{"compound": "Pb4FeRuTa2O12", "space_group": "I4/mmm", "method": "MACE-MPA-0 (machine-learned potential)", "atomic volume [Å^3/atom]": 13}
{"compound": "NbZr2HfO8", "space_group": "P-4m2, No. 115", "method": "PBE", "atomic volume [Å^3/atom]": 11}
{"compound": "L10 FePd", "space_group": "P4/mmm", "method": "PBEsol", "atomic volume [Å^3/atom]": 13}
{"compound": "MoTiN2", "space_group": "P-6m2, No. 187", "method": "r2SCAN", "remark": "without LO-TO splitting", "highest optical phonon frequency at Γ [1/cm]": 597}
{"compound": "Ru2Fe2Co2O9", "space_group": "P-3c1, No. 165", "method": "PBE+U", "heat of formation [eV per atom]": -1.4}
{"compound": "GaInHgTe4", "space_group": "I-4, No. 82", "system": "+2.25% equibiaxial strain in (001)", "method": "PBE", "effective mass of electrons [m_0]": 0.08}
{"compound": "Bi2Ca4O", "space_group": "I4/mmm, No. 139", "system": "+1.5% [001] uniaxial strain", "method": "MACE-MPA-0+D3(BJ) (machine-learned potential)", "elastic strain energy [meV/atom]": 1.253, "uniaxial stress (tension positive) [GPa]": 1.016}
{"compound": "ordered Na3.5Li0.5B2O5", "space_group": "P1, No. 1", "system": "-1% equibiaxial strain in (001)", "method": "SevenNet-l3i5 (machine-learned potential)", "elastic strain energy [meV/atom]": 0.442, "mean in-plane stress σ∥ (positive = tensile) [GPa]": -0.620}
{"compound": "ordered InGa0.5Al0.5S3", "space_group": "P-6m2, No. 187", "method": "LDA", "atomic volume [Å^3/atom]": 20}
{"compound": "Sc4RuZnGa2", "space_group": "R-3m", "system": "-2.25% uniaxial strain along [0001]", "method": "PBEsol", "average strain perpendicular to the loading direction [%]": 0.432}
{"compound": "ordered In0.5Ga0.5Se", "space_group": "R3m, No. 160", "method": "PET-MAD-S 1.6+D3(BJ) (machine-learned potential)", "bulk modulus B0 [GPa]": 31}
{"compound": "B2NP", "space_group": "R3m, No. 160", "method": "SevenNet-0 (machine-learned potential)", "heat of formation [eV per atom]": -0.3}
{"compound": "V2TlK5O7", "space_group": "Pc, No. 7", "method": "r2SCAN", "magnetization M [μ_B/atom]": 0.1}
{"compound": "lithium tetraiodoaluminate", "space_group": "P-4m2, No. 115", "method": "PBE+D3(BJ)", "a [Å]": 4.490, "c lattice constant [Å]": 9.889, "volumetric mass density [g/cm3]": 4.511, "mean nearest-neighbour distance [Å]": 2.692}
{"compound": "LuGaO3", "space_group": "P63/mmc", "system": "on the lattice of LuAlO3", "method": "HSE06@PBE", "computed Eg^dir [eV]": 5.098}
{"compound": "anatase TiO2", "space_group": "I41/amd", "system": "-0.75% uniaxial strain along [001]", "method": "PBE", "static dielectric constant": 62, "lab value": "unstrained TiO2 (anatase, I41/amd): static permittivity = 31 (298 K, at 1 MHz)"}
{"compound": "Fe6Rb2O7", "space_group": "Pnnm, No. 58", "method": "r2SCAN", "magnetization M [μ_B/atom]": 0.0}
{"compound": "NbHfO4", "space_group": "I-4m2, No. 119", "method": "PBEsol", "electronic density of states near the Fermi level (within about 0.2 eV) [states/eV per atom]": 0.701, "Hill-averaged shear modulus GH [GPa]": 23.75, "Young's modulus (Voigt–Reuss–Hill average) [GPa]": 68.09, "elastic constant C11 [GPa]": 274.4, "elastic constant C12 [GPa]": 221.6, "elastic constant C13 [GPa]": 156.5}
{"compound": "InCo2As", "space_group": "P2_1, No. 4", "system": "keeping the Co2InSb lattice", "method": "PBEsol", "remark": "doubtful: the average over energy may be far from the value at the Fermi level itself, and can even change the other way", "electronic density of states near the Fermi level (within about 0.2 eV) [states/eV per atom]": 0.623}
{"compound": "Ag2Cu3InSn2", "space_group": "Pm", "system": "+2% uniaxial strain along [010]", "method": "MACE-MPA-0 (machine-learned potential)", "elastic strain energy [meV/atom]": 1.008, "uniaxial stress (tension positive) [GPa]": 0.876}
{"compound": "Fe2MoB4", "space_group": "Immm, No. 71", "method": "PBE", "atomic volume [Å^3/atom]": 8, "lab value": "volume = 8.47 Å³/atom (diffraction)"}
{"compound": "Zn3S2Se", "space_group": "P3m1, No. 156", "system": "-2.4% equibiaxial strain in (11-20)", "method": "Stillinger-Weber (force field)", "atomic volume [Å^3/atom]": 20}
{"compound": "TiZr2SiO8", "space_group": "I-4m2, No. 119", "system": "+2% biaxial (001) strain at constant perpendicular cell length", "method": "MACE-MPA-0 (machine-learned potential)", "elastic strain energy [meV/atom]": 11.27, "mean in-plane stress σ∥ (positive = tensile) [GPa]": 7.048}
{"compound": "β-pyrochlore W2CsO6", "method": "PBEsol", "a [Å]": 10.35, "volumetric mass density [g/cm3]": 7.154, "mean nearest-neighbour distance [Å]": 2.079, "lab value": "a = 10.321 Å (single crystal, 250 K, synchrotron single-crystal X-ray diffraction)"}